First-principles data

DFT (PBE) gives the (001) face of TlCl (thallium chloride) (space group Fm-3m, #225) (16.3 Å thick film) a valence band maximum below the vacuum level of 5.47 eV.
r2SCAN meta-GGA gives a (100)-oriented Bi2OSe2 surface (space group P4/nmm, #129) (8.1 Å thick film) a valence band maximum below the vacuum level of 5.43 eV.
DFT (PBE) predicts that a (001)-oriented baddeleyite-type titanium dioxide surface (space group P21/c, #14) (7.5 Å thick film) has a valence band maximum below the vacuum level of 7.63 eV. In experiments on TiO2 (P42/mnm), the ionisation energy is 7.57 eV (single crystal, (001) face, UPS work function plus XPS valence-band edge).
DFT (PBEsol) predicts that the (100) surface of tetragonal YOF (space group P4/nmm) (5.7 Å film) has a valence band maximum below the vacuum level of 4.69 eV.
HSE06@PBE predicts that a sheet of MoSeTe (space group Cm) (2 layers) (remark: doubtful) has a valence band maximum below the vacuum level of 4.93 eV.
revTPSS predicts that the (001) face of Ba2ZnO3 (barium zinc oxide) (space group C2/c, #15) (18.7 Å thick film) has a valence band maximum below the vacuum level of 4.08 eV.
r2SCAN meta-GGA gives a (110)-oriented c-boron nitride surface (19.1 Å thick film) a valence band maximum below the vacuum level of 6.94 eV.
DFT (PBE) gives a (11-20)-oriented Li2GeWO6 surface (space group R-3, #148) (10.1 Å thick film) a valence band maximum below the vacuum level of 6.56 eV.
DFT (PBEsol) predicts that the (110) face of AlAs (aluminum arsenide) (10.0 Å thick film) has a valence band maximum below the vacuum level of 5.35 eV. As measured, AlAs (F-43m) has an ionisation energy of 6 eV.
vdW-DF-cx predicts that a sheet of GeBi2Te4 (space group R-3m) (1 layer) has a valence band maximum below the vacuum level of 5.21 eV.
HSE06 hybrid DFT predicts that a (11-20)-oriented CuPt-ordered In0.5Ga0.5Sb surface (space group R3m, #160) (8.9 Å thick film) has a valence band maximum below the vacuum level of 4.92 eV.
HSE06 hybrid DFT predicts that a nanosheet of NbSe2Br2 (space group P-1, #2) (1 monolayer) has a valence band maximum below the vacuum level of 5.87 eV.
HSE06@PBE gives the (11-20) surface of InGaAlAs3 (space group P3m1) (6.2 Å film) a valence band maximum below the vacuum level of 5.52 eV.
DFT (PBEsol) predicts that the (110) surface of SrZn2N2 (space group P2/m) (10.2 Å film) has a valence band maximum below the vacuum level of 3.26 eV.
DFT (PBE) gives Ga substituting for Bi (site 2 of 4) in a sheet of Bi4SSe5 (1 in 8) a valence band maximum below the vacuum level of 5.86 eV.
HSE06@PBE gives a sheet of 2H-WTe2 (space group P63/mmc) (1 layer) a valence band maximum below the vacuum level of 4.82 eV.
DFT (PBEsol) gives the (11-20) face of MgHgZnTe3 (magnesium mercury zinc telluride) (space group P3m1, #156) (11.2 Å thick film) a valence band maximum below the vacuum level of 5.22 eV.
DFT (PBE) gives the (110) surface of InBi (space group F-43m) (4.8 Å film) a valence band maximum below the vacuum level of 4.41 eV.
DFT-LDA gives a nanosheet of romarchite (tin monoxide) (3-layer slab) a valence band maximum below the vacuum level of 4.34 eV. In the lab, SnO (P4/nmm) shows an ionisation energy of 4.65 eV (film, p-type, measured in air, photoelectron spectroscopy in air).
PBE+D3(BJ) predicts that a (100)-oriented matlockite-type BaFI surface (space group P4/nmm, #129) (9.2 Å thick film) has a valence band maximum below the vacuum level of 5.19 eV.
optB88-vdW predicts that the (100) surface of HfSnO4 (space group Cmmm) (10.2 Å film) has a valence band maximum below the vacuum level of 7.54 eV.
rev-vdW-DF2 predicts that a nanosheet of ordered HfS0.5Se1.5 (space group Pm, #6) (3-layer slab) (remark: doubtful) has a valence band maximum below the vacuum level of 5.80 eV.
HSE06@PBE gives a (100)-oriented ordered Si0.5Ge0.5 surface (space group Imm2, #44) (5.9 Å thick hydrogen-passivated film) a valence band maximum below the vacuum level of 5.11 eV.
HSE03 gives a (0001)-oriented hexagonal-diamond germanium surface (9.9 Å thick hydrogen-passivated film) a valence band maximum below the vacuum level of 4.52 eV.
DFT-LDA predicts that a sheet of WSSe (space group P-3m1) (4 layers) has a valence band maximum below the vacuum level of 5.89 eV.
r2SCAN meta-GGA gives the (0001) face of SnO2 (tin dioxide) (space group P3121, #152) (10.4 Å thick film) a valence band maximum below the vacuum level of 7.65 eV. Measurements on SnO2 (P42/mnm) find an ionisation energy of 7.9 eV (valence band maximum relative to vacuum).
DFT (PBE) predicts that a (100)-oriented ordered Ge0.8Si0.2 surface (space group C2/m, #12) (17.1 Å thick hydrogen-passivated film) (remark: doubtful: the cell's symmetry or starting geometry may have kept it from a lower structure) has a valence band maximum below the vacuum level of 4.40 eV.
PBE0@PBE gives a nanosheet of ordered Sn0.5Ge0.5Se (space group Pmc21, #26) (3-layer slab) (remark: doubtful) a valence band maximum below the vacuum level of 4.28 eV.
PBE+D3 gives the (100) face of Mg2SnO4 (magnesium orthostannate) (space group Pbam, #55) (13.0 Å thick film) a valence band maximum below the vacuum level of 6.48 eV.
r2SCAN meta-GGA gives a (11-20)-oriented ordered Si0.5Ge0.25Sn0.25 surface (space group R3m, #160) (6.1 Å thick hydrogen-passivated film) a valence band maximum below the vacuum level of 4.88 eV.
DFT (PBEsol) gives the (11-20) surface of In2GaAsSb2 (space group P3m1) (9.0 Å film) a valence band maximum below the vacuum level of 4.73 eV.
vdW-DF-cx gives a (010)-oriented ordered Sc0.8Al0.2N surface (space group Immm, #71) (8.9 Å thick film) a valence band maximum below the vacuum level of 3.59 eV.